HSE06@PBE run on Mo4SeS7 (Cm), neutral V_S (site 4 of 7), 24 atoms/cell finished: computed widest gap near the Fermi level = 0.649 eV, computed gap between filled and empty levels = 0.649 eV
optB88-vdW run on β-silicon nitride (P63/m) finished: computed widest gap near the Fermi level = 4.431 eV, computed gap between filled and empty levels = 4.431 eV; vs observed: Si3N4 (amorphous): band gap 5.0 eV (stoichiometric)
DFT (PBEsol) run on CdZn3Se4 (cadmium zinc selenide) (P-43m), Ga_Cd, 1 out of 4 finished: computed widest gap near the Fermi level = 0.870 eV, computed gap between filled and empty levels = 0.000 eV; vs observed: CdZn3Se4 (alloy, F-43m): band gap 2.46 eV (film, 15 K, photoluminescence)
DFT (PBEsol) run on orthorhombic magnesium germanium nitride, neutral V_Mg, 32 atoms/cell finished: computed widest gap near the Fermi level = 2.473 eV, computed gap between filled and empty levels = 0.000 eV; vs observed: MgGeN2 (Pna21): band gap 4.28 eV (film, optical transmittance)
r2SCAN meta-GGA run on HfZrGe2O8 (C2), Al_Ge (site 1 of 2), 1 out of 4 finished: computed widest gap near the Fermi level = 4.622 eV, computed gap between filled and empty levels = 0.000 eV
HSE06@PBE run on 2H-zinc sulfide finished: computed widest gap near the Fermi level = 3.307 eV, computed gap between filled and empty levels = 3.307 eV; vs observed: band gap 3.91 eV (2H, 2 K, gap at Gamma)
r2SCAN meta-GGA run on YScN2 (yttrium scandium nitride) (P4/mmm), O_N (next to 4 Sc and 2 Y), 1 out of 16 finished: computed widest gap near the Fermi level = 0.462 eV, computed gap between filled and empty levels = 0.000 eV
PW91 run on Ga3AlN4 (gallium aluminum nitride) (Cm) finished: computed widest gap near the Fermi level = 2.132 eV, computed gap between filled and empty levels = 2.132 eV; vs observed: Al0.25Ga0.75N (alloy, amorphous): optical gap 4.1 eV (film, from transmission cutoff near 300 nm, UV-visible transmission)